Computed values

Crystal & Space group & System & Functional & Remark & Result & experiment \\
\hline
AgIn2AsTe2 & I-4m2 & - & sX-LDA & - & calculated smallest direct gap 0.243 eV & - \\
Na2Mg2PBi & P4mm & - & HSE06 & - & calculated smallest direct gap 1.059 eV & - \\
ordered MgSiP1.5Sb0.5 & C2 & same cell size and shape as Mg2Si2P3As & PBEsol & - & calculated smallest direct gap 0.662 eV & - \\
ordered Al0.25Sc0.25In0.5N & I4/mmm & at 8 GPa & r²SCAN+D3(BJ)-ATM+SOC & - & calculated smallest direct gap 2.508 eV & - \\
BaAl2Se4 & I422 & - & rSCAN & - & calculated smallest direct gap 3.609 eV & - \\
Sn4HgPbS2Te4 & Cm & - & r²SCAN0 & - & calculated smallest direct gap 1.442 eV & - \\
KSrBiI6 & P312 & same cell size and shape as KCaBiI6 & r²SCAN+SOC & - & calculated smallest direct gap 2.090 eV & - \\
w-boron nitride & - & [11-20] axis strained uniaxially by -1.5% & PBEsol & - & calculated smallest direct gap 8.157 eV & BN (hexagonal layered, P63/mmc): smallest direct gap = 6.36 eV (film, 300 K, photocurrent excitation spectroscopy) \\
Ag2CdI4 & I-42m & +2.4% biaxial strain in the (100) plane, other dimensions held & HISS & - & calculated smallest direct gap 3.402 eV; energy relative to the unstrained cell 3.073 meV/atom; mean in-plane stress, positive in tension 0.502 GPa & - \\
MgCu2SnSe4 & I-4 & +4.5% shear strain between [110] and [001] & B3LYP & - & calculated smallest direct gap 1.175 eV & - \\
potassium bifluoride (KHF2) & R-3m & - & HSE06 & - & calculated smallest direct gap 8.737 eV & - \\
ordered AlP0.5Sb0.5 & R3m & at 4 GPa & LDA & doubtful: the result may owe much to the strain of another method's geometry & calculated smallest direct gap 0.440 eV & - \\
wurtsalt ZnZrN2 & - & at 5 GPa & PBEsol & - & calculated smallest direct gap 2.636 eV & - \\
hexagonal cadmium sulfide & - & - & PBEsol0 & - & calculated smallest direct gap 2.473 eV & band gap = 2.42 eV \\
K2ZrBr5I & I4mm & - & r²SCAN+rVV10 & - & calculated smallest direct gap 2.775 eV & - \\
AgPN2 & I-42d & - & M06 & - & calculated smallest direct gap 4.956 eV & - \\